First-principles data

BaCuF4 (Cmc2_1), -3% uniaxial strain along [001]
functional: PET-OMAD-S (machine-learned potential)
cell volume per atom: 14.0 Å^3/atom
experimental value: unstrained BaCuF4 (Cmc21): volume = 14.46 Å³/atom (diffraction)

Ge4Si3C (Pm)
functional: PET-OMAD-S (machine-learned potential)
cell volume per atom: 18.4 Å^3/atom

Cd2Cu3S3Se2 (R3m)
functional: MACE-MPA-0 (machine-learned potential)
cell volume per atom: 22.4 Å^3/atom

Sn3SiGe4 (P-43m)
functional: PET-OMat-S (machine-learned potential)
cell volume per atom: 27.8 Å^3/atom

Ir2PtNiSi4 (Pm), +1.2% uniaxial strain along [100]
functional: DFT-PBE
cell volume per atom: 14.3 Å^3/atom

Ba3GeO5 (I4/mcm), +1.5% biaxial strain in the (001) plane
functional: rigid-ion Morse (force field)
cell volume per atom: 17.9 Å^3/atom

MgCdZnO3 (P2_1)
functional: MACE-MPA-0+D3(BJ) (machine-learned potential)
cell volume per atom: 13.3 Å^3/atom

Mg4WSiO8 (P3m1)
functional: DFT-PBEsol
cell volume per atom: 11.1 Å^3/atom

PdAl2 (Fm-3m)
functional: EAM (force field)
cell volume per atom: 18.5 Å^3/atom

Zn4S3Se (P3m1)
functional: r2SCAN+D4
cell volume per atom: 20.1 Å^3/atom

K2TaNbO6 (Pmm2)
functional: DFT-PBEsol
cell volume per atom: 12.7 Å^3/atom

Cd2AsPTe6 (Cm)
functional: PBE+D3(BJ)
cell volume per atom: 30.5 Å^3/atom

Si7Ge4Sn3 (Cm), +2.4% biaxial strain in the (010) plane
functional: PET-OMat-S (machine-learned potential)
cell volume per atom: 25.2 Å^3/atom

Ga5AlSb6 (P3m1)
functional: SevenNet-l3i5 (machine-learned potential)
cell volume per atom: 29.9 Å^3/atom

α-quartz germania
functional: DFT-PBE
cell volume per atom: 14.4 Å^3/atom
experimental value: volume = 13.54 Å³/atom (298 K, diffraction)

rutile HfO2 (P42/mnm), at 9 GPa
functional: DFT-r2SCAN
cell volume per atom: 12.0 Å^3/atom
experimental value: HfO2 (P21/c) at ambient pressure: volume = 11.53 Å³/atom (diffraction)